Computed values

Experimentally, Mn2SiO4 (Pnma) has a = 10.596, b = 6.257, c = 4.902 Å (diffraction, on the paper's own axes). Mn<sub>2</sub>SiO<sub>4</sub> [Pnma, No. 62] was studied in PBE+D3 (remark: D3 may have made this false), where its cell parameter a equals 10.482 Å, its length of lattice vector b equals 6.247 Å and its unit-cell parameter c equals 4.900 Å.

As measured, Ag8SiS6 (Pna21) has a volume of 19.59 Å³/atom (diffraction). Ag<sub>8</sub>SiS<sub>6</sub> [Pna2<sub>1</sub>, No. 33] was studied in vdW-DF-cx (remark: it relaxed far from the starting structure), where its atomic volume equals 19.0 A^3/atom.

In the lab, Sr2CuO2Cl2 (I4/mmm) shows a = 3.972, c = 15.613 Å (K2NiF4-type body-centred tetragonal, 300 K, neutron diffraction). Within revPBE+D3, Sr<sub>2</sub>CuO<sub>2</sub>Cl<sub>2</sub> [I4/mmm, No. 139] is found to have a cell parameter a of 3.966 Å and a unit-cell parameter c of 15.565 Å.

Experiment gives SrS (Fm-3m) a zone-centre LO phonon of 284 cm⁻¹ (NaCl type). Within BLYP, B1 SrS is found to have a top Γ-point phonon frequency ν<sub>max</sub> with the long-range dipole-dipole (LO-TO) correction of 270 cm^-1 and a long-wavelength LO phonon frequency ω<sub>LO</sub> of 270 cm^-1.

C15 Laves phase CeIr<sub>2</sub> was studied in OFR2, where its atomic volume equals 17.9 A^3/atom.

As measured, BeO (P63mc) has a zone-centre LO phonon of 1095 cm⁻¹ (wurtzite, single crystal, E1). α-BeO was studied in PBE, where its top Γ-point phonon frequency ν<sub>max</sub> with the long-range dipole-dipole (LO-TO) correction equals 1066 cm^-1.

Within PBE+D3, chalcopyrite CuGaSe<sub>2</sub> is found to have an isotropic shear modulus of 29.3 GPa, a polycrystalline Young's modulus E of 77.0 GPa, a polycrystalline Poisson's ratio ν of 0.312, an elastic tensor component C<sub>11</sub> of 92.4 GPa, an elastic tensor component C<sub>12</sub> of 56.4 GPa and an elastic tensor component C<sub>13</sub> of 56.4 GPa.

Measurements on AgCl (Fm-3m) find a Debye temperature of 183 K. Within r2SCAN0, chlorargyrite (AgCl) is found to have a Debye characteristic temperature of 159 K.

Within r2SCAN+D3, Ni3S2 [R32] is found to have a net magnetic moment μ of 0.00 μB per atom.

When WC (P-6m2) is measured, the shear modulus is 270 GPa (298 K), the Young's modulus is 695 GPa, the Poisson's ratio is 0.21 (ceramic, typical value), the C11 is 720 GPa (single crystal, ultrasonic pulse-echo), the C12 is 254 GPa (single crystal, ultrasonic pulse-echo) and the C13 is 267 GPa (single crystal). hexagonal WC [P-6m2] was studied in r2SCANh, where its isotropic shear modulus equals 311 GPa, its polycrystalline Young's modulus E equals 748 GPa, its polycrystalline Poisson's ratio ν equals 0.202, its elastic tensor component C<sub>11</sub> equals 767 GPa, its elastic tensor component C<sub>12</sub> equals 251 GPa and its elastic tensor component C<sub>13</sub> equals 176 GPa.

As measured, Cr2O3 (R-3c) has an electronic permittivity of 6.5 (square of refractive index). corundum-type Cr<sub>2</sub>O<sub>3</sub> was studied in PBEsol+U (remark: on the crystal relaxed again in that, with a U of 2.8 eV on Cr), where its electronic contribution to the dielectric constant equals 6.67.

When Fe3Ga (Fm-3m) is measured, a = 5.812 Å. D03 Fe<sub>3</sub>Ga was studied in OFR2, where its cell parameter a equals 5.697 Å.

Experiment gives Tm2CdS4 (Fd-3m) a = 11.085 Å (spinel). Within r2SCAN, Tm2CdS4 [Fd-3m] is found to have a cell parameter a of 11.113 Å.

Measurements on K (Im-3m) find a volume of 71.77 Å³/atom (66 K, diffraction). K [Im-3m, No. 229] was studied in HSEsol, where its atomic volume equals 73.3 A^3/atom.

When LiGaSe2 (Pna21) is measured, a = 6.832, b = 8.237, c = 6.535 Å (diffraction, on the paper's own axes). beta-NaFeO2-type LiGaSe<sub>2</sub> was studied in revPBE+D3, where its cell parameter a equals 6.797 Å, its length of lattice vector b equals 8.095 Å and its unit-cell parameter c equals 6.512 Å.

Ba<sub>2</sub>B<sub>6</sub>O<sub>9</sub>(OH)<sub>4</sub> [P2<sub>1</sub>, No. 4] was studied in r2SCAN, where its cell parameter a equals 6.847 Å, its length of lattice vector b equals 8.736 Å, its unit-cell parameter c equals 8.499 Å and its crystallographic angle β equals 100.64 degrees.

LaIn<sub>3</sub> [Pm-3m, No. 221] was studied in vdW-DF2, where its atomic volume equals 30.9 A^3/atom.

Mo2S3 [P21/m] was studied in vdW-DF-cx, where its net magnetic moment μ equals 0.00 μB per atom.

Measurements on BaMgF4 (Cmc21) find a bulk modulus of 60.65 GPa (orthorhombic, 293 K, adiabatic, Hill average of single-crystal constants, ultrasonic pulse). Within BEEF-vdW, BaMgF<sub>4</sub> [Cmc2<sub>1</sub>, No. 36] is found to have a bulk modulus K of 55 GPa.

In the lab, HgIn2Te4 (I-42m) shows a = 6.186, c = 12.37 Å (defect stannite). Within BLYP, defect stannite HgIn<sub>2</sub>Te<sub>4</sub> is found to have a cell parameter a of 6.505 Å and a unit-cell parameter c of 13.463 Å.

Experimentally, HoPt3 (Pm-3m) has a volume of 16.78 Å³/atom (diffraction). Within HSE06, HoPt<sub>3</sub> [Pm-3m, No. 221] is found to have an atomic volume of 16.8 A^3/atom.

Measurements on Ba2ZrS4 (I4/mmm) find a = 4.854, c = 15.911 Å (single crystal, 100 K, single-crystal X-ray diffraction). Within r2SCAN+D3, K2NiF4-type Ba<sub>2</sub>ZrS<sub>4</sub> is found to have a cell parameter a of 4.958 Å and a unit-cell parameter c of 15.750 Å.

Within HSE06, Be3Mn4Si3O12S [P-43n] is found to have a calculated direct band gap of 4.77 eV.

In experiments on ZnWO4 (P2/c), the refractive index is 2.2. Within r2SCAN with independent particles and HSE06's gap, at long wavelengths, ZnWO<sub>4</sub> [P2/c, No. 13] (structure from r2SCAN relaxation) is found to have a refraction index of 2.22 and a birefringence of 0.137.

Measurements on CoAs3 (Im-3) find a band gap of 0.18 eV (skutterudite, polycrystal, hot-pressed, resistivity). Within B3LYP, skutterudite CoAs<sub>3</sub> is found to have a calculated bandgap energy of 0.67 eV.

Experimentally, NbAu2 (P6/mmm) has a = 4.63, c = 2.73 Å (diffraction). Within PBE0, NbAu<sub>2</sub> [P6/mmm, No. 191] is found to have a cell parameter a of 4.661 Å and a unit-cell parameter c of 2.722 Å.

As measured, Cu2ZnSnS4 (I-4) has a volume of 20.02 Å³/atom (293 K, diffraction). Within revPBE+D3, kesterite Cu<sub>2</sub>ZnSnS<sub>4</sub> is found to have an atomic volume of 19.3 A^3/atom.

Within PBE, kesterite Cu2ZnGeS4 [I-4] is found to have an atomic volume of 19.1 A^3/atom.

Measurements on Tl2CdSnSe4 (I-42m) find a = 8.049, c = 6.857 Å (polycrystal, powder X-ray diffraction). Within r2SCAN0, Tl2CdSnSe4 [I-42m] is found to have a cell parameter a of 8.149 Å and a unit-cell parameter c of 6.921 Å.

hexagonal Laves phase GdRu<sub>2</sub> was studied in RPBE, where its atomic volume equals 18.5 A^3/atom.

Within rev-vdW-DF2, UAs2 [P4/nmm] (remark: in its own antiferromagnetic order) is found to have a net magnetic moment μ of 0.00 μB per atom.

Within MS2, geikielite (MgTiO<sub>3</sub>) is found to have an isotropic shear modulus of 94.7 GPa, a polycrystalline Young's modulus E of 242 GPa, a polycrystalline Poisson's ratio ν of 0.276, an elastic tensor component C<sub>11</sub> of 345 GPa, an elastic tensor component C<sub>12</sub> of 145 GPa and an elastic tensor component C<sub>13</sub> of 93.4 GPa.